First-principles data

[optB88-vdW//rev-vdW-DF2] (111)-oriented Si1 Ti1 surface in #62, outer planes as cut: Ti/Ti/Si/Ti at depths of 0.0/0.3/0.5/0.7 Å, axes: 6.5 × 3.6 × 5.0 Å (remark: not checked against measurements): workfunction = 3.65 eV
[optB88-vdW//rev-vdW-DF2] (11-20)-oriented Si2 Ta1 surface in #181, outer planes as cut: Si2/Ta2Si2/TaSi2/Si2 at depths of 0.0/0.1/1.3/2.4 Å (remark: not checked against measurements): workfunction = 4.42 eV; vs experimental value: Si2 Ta1 (P6222): work function 4.71 eV (298 K)
[LDA on rescaled PBEsol geometries] (20-21)-oriented Ru surface in #194, unreconstructed, terrace ending in a close pair of planes, vicinal to (10-10), lowest-energy edge termination in PBEsol, whose least coordinated atom is Ru with 8 neighbours (remark: not checked against measurements): workfunction = 5.20 eV; vs experimental value: Ru (hcp, P63/mmc): work function 4.71 eV (298 K)
[LDA on rescaled PBEsol geometries] (112)-oriented Co1 Si2 surface, fluorite structure, unreconstructed, terrace ending in a whole Si-Co-Si layer, vicinal to (111), third lowest-energy edge termination in PBEsol at midway chemical potentials, whose least coordinated atom is Co with 4 neighbours, with 1 fewer Si atom per period than the crystal and its terraces would have (remark: not checked against measurements): workfunction = 4.67 eV
[r²SCAN+rVV10//rev-vdW-DF2] (110)-oriented Ir1 Si1 surface in #62, outer planes as cut: Si/Ir2/Si/Si at depths of 0.0/0.5/1.0/1.4 Å, axes: 5.6 × 3.3 × 6.3 Å (remark: not checked against measurements): workfunction = 4.97 eV; vs experimental value: Ir1 Si1 (Pnma): work function 5.08 eV (photoemission in UHV)
[optB88-vdW//rev-vdW-DF2] (111)-oriented Si2 Ti1 surface in #70, outer planes as cut: Si/Ti/Ti/Si at depths of 0.0/0.3/1.3/1.6 Å, axes: 4.8 × 8.3 × 8.5 Å (remark: not checked against measurements): workfunction = 4.31 eV; vs experimental value: Si2 Ti1 (Fddd): work function 4.1 eV
[RPBE on rescaled PBEsol geometries] Cu in #225, (13 11 -1) surface plane, unreconstructed, vicinal to (110) (remark: not checked against measurements): workfunction = 4.17 eV
[rev-vdW-DF2] NbAl3 in I4/mmm, (001) surface, outer planes as cut: AlNb/Al2/AlNb/Al2 at depths of 0.0/2.2/4.3/6.5 Å, axes: 3.8 × 3.8 × 8.6 Å (remark: not checked against measurements): workfunction = 4.62 eV
[RPBE on rescaled PBEsol geometries] (750)-oriented Mo surface in #229, unreconstructed, vicinal to (110) (remark: not checked against measurements): workfunction = 4.16 eV; vs experimental value: Mo (Im-3m): work function 4.3 eV (clean surface)
[RPBE on rescaled PBEsol geometries] W in #229, (3 3 -2) surface plane, unreconstructed, vicinal to (110) (remark: not checked against measurements): workfunction = 4.07 eV
[rev-vdW-DF2] (101)-oriented Pt2 Si1 surface in #139, outer planes as cut: Si/Pt/Pt/Si at depths of 0.0/0.8/2.5/3.3 Å, axes: 4.0 × 4.0 × 6.0 Å (remark: not checked against measurements): workfunction = 4.89 eV; vs experimental value: Pt2 Si1 (I4/mmm): work function 5.6 eV (approximate mid-value of reported values)
[RPBE] Ir(111) under 1.5% of biaxial tension: workfunction = 5.31 eV
[rev-vdW-DF2] (001)-oriented Al3 Ti1 surface in #139, outer planes as cut: Al2/AlTi/Al2/AlTi at depths of 0.0/2.2/4.3/6.5 Å, axes: 3.8 × 3.8 × 8.6 Å (remark: not checked against measurements): workfunction = 4.38 eV
[LDA on rescaled PBEsol geometries] (335)-oriented N1 Ti1 surface in #225, unreconstructed, vicinal to N-ended (111), lowest-energy edge termination in PBEsol at midway chemical potentials, whose least coordinated atom is N with 3 neighbours, with 0.33 fewer N atoms per period than the crystal and its terraces would have (remark: not checked against measurements): workfunction = 6.01 eV; vs experimental value: N1 Ti1 (Fm-3m): work function 4.7 eV
[rev-vdW-DF2] Ni2Al3 in P-3m1, (10-11) surface, outer planes as cut: Al/Al2/Ni/Ni at depths of 0.0/0.1/1.4/1.5 Å, axes: 4.0 × 4.0 × 4.9 Å (remark: not checked against measurements): workfunction = 3.86 eV
[r²SCAN+rVV10//rev-vdW-DF2] (100)-oriented Al1 Cu1 surface in #12, outer planes as cut: Cu/Al/Al/Cu at depths of 0.0/0.9/1.2/1.3 Å, axes: 12.1 × 4.1 × 6.9 Å (remark: not checked against measurements): workfunction = 4.32 eV
[optB88-vdW//rev-vdW-DF2] NbSi2 in P6422, (10-12) surface, outer planes as cut: Si2/Si/NbSi/Nb at depths of 0.0/0.5/0.9/1.3 Å (remark: not checked against measurements): workfunction = 4.98 eV; vs experimental value: NbSi2 (P6222): work function 4.2 eV
[RPBE//rev-vdW-DF2] (0001)-oriented Si3 Ti5 surface in #193, outer planes as cut: Ti2/Ti3Si3/Ti2/Ti3Si3 at depths of 0.0/1.3/2.6/3.8 Å (remark: not checked against measurements): workfunction = 2.81 eV; vs experimental value: Si3 Ti5 (P63/mcm): work function 3.71 eV
[PBEsol] (331)-oriented Ni1 Si2 surface, fluorite structure, unreconstructed, terrace ending in a whole Si-Ni-Si layer, vicinal to (111), second lowest-energy edge termination in PBEsol at midway chemical potentials, whose least coordinated atom is Ni with 4 neighbours, with 1 fewer Si atom per period than the crystal and its terraces would have (remark: not checked against measurements): workfunction = 4.72 eV
[r²SCAN+rVV10//rev-vdW-DF2] (10-11)-oriented Si2 V1 surface in #180, outer planes as cut: Si/VSi/V/VSi at depths of 0.0/0.5/1.1/1.7 Å (remark: not checked against measurements): workfunction = 4.71 eV; vs experimental value: Si2 V1 (P6222): work function 3.2 eV (298 K)
[PBEsol] Co in P63/mmc, cleavage through a sheet of Ti on Co sites in the (0001) plane, 4.78 Ti per nm² or 1 per 4 primitive cells of the plane, neutral cell, cut between atomic planes 1.98 Å apart, with Ti on the relaxed surface after cleaving: workfunction (of the face with Ti) = 4.70 eV
[PBEsol on r²SCAN+rVV10 geometries] bare Au(111) (remark: the real surface's full reconstruction is left out): workfunction = 5.29 eV
[r²SCAN+rVV10//rev-vdW-DF2] (102)-oriented Si2 W1 surface in #139, outer planes as cut: Si/W/Si/Si at depths of 0.0/0.4/0.8/1.2 Å, axes: 3.2 × 3.2 × 7.9 Å (remark: not checked against measurements): workfunction = 4.78 eV; vs experimental value: Si2 W1 (I4/mmm): work function 4.7 eV (approximate mid-value of reported values)
[rev-vdW-DF2] (110)-oriented Co1 Si1 surface in #198, outer planes as cut: CoSi/Co/Co/CoSi at depths of 0.0/0.7/0.9/1.6 Å (remark: not checked against measurements): workfunction = 4.80 eV; vs experimental value: Co1 Si1 (P213): work function 4.87 eV (polycrystal)
[rev-vdW-DF2] (101)-oriented Hf1 Si1 surface in #62, outer planes as cut: Si/Si/HfSi/Hf at depths of 0.0/0.8/1.2/2.3 Å, axes: 6.9 × 3.8 × 5.2 Å (remark: not checked against measurements): workfunction = 5.10 eV
[RPBE] Ta(110) under 3% of biaxial compression: workfunction = 4.76 eV
[rev-vdW-DF2] (111)-oriented Ni1 Si1 surface in #62, outer planes as cut: Si/Ni/Si2/Ni at depths of 0.0/0.2/0.4/0.6 Å, axes: 5.2 × 3.4 × 5.6 Å (remark: not checked against measurements): workfunction = 4.91 eV; vs experimental value: Ni1 Si1 (Pnma): work function 4.82 eV
[optB88-vdW//rev-vdW-DF2] (001)-oriented Ni2 Si1 surface in #62, outer planes as cut: Si/Ni/Ni/Si at depths of 0.0/0.6/1.3/1.9 Å, axes: 5.0 × 3.7 × 7.0 Å (remark: not checked against measurements): workfunction = 5.11 eV; vs experimental value: Ni2 Si1 (Pnma): work function 4.9 eV
[r²SCAN] MoSi2 in I4/mmm, (110) surface, C11b structure, 15.8 Å slab, relaxed in the 1×1 cell, cut between atomic planes 2.26 Å apart, with Mo and Si outermost on both sides: workfunction = 4.08 eV; vs experimental value: MoSi2 (I4/mmm): work function 4.5 eV (approximate mid-value of reported values)
[RPBE] pseudomorphic monolayer of Ru on Rh(111) (remark: the added element's arrangement is assumed): workfunction = 5.01 eV
[rev-vdW-DF2] (100)-oriented Rh2 Si1 surface in #62, outer planes as cut: Si/Si/Rh/Rh at depths of 0.0/0.3/0.7/1.4 Å, axes: 5.5 × 3.9 × 7.4 Å (remark: not checked against measurements): workfunction = 4.87 eV
[r²SCAN] TaN in P-6m2, (0001) surface, WC-type structure, 17.3 Å slab, relaxed in the 1×1 cell, cut between atomic planes 1.44 Å apart, with Ta outermost on one side and N on the other (remark: r2SCAN probably overstates the clean faces' magnetism): workfunction (on the side cut with Ta outermost) = 5.18 eV, workfunction (on the side cut with N outermost) = 6.41 eV